First-principles data

crystal	functional	remark	top optical phonon [cm⁻¹]	measured
rock-salt calcium sulfide	DFT (PBE)	without LO-TO splitting	215	highest zone-centre phonon 232 cm⁻¹ (infrared spectroscopy)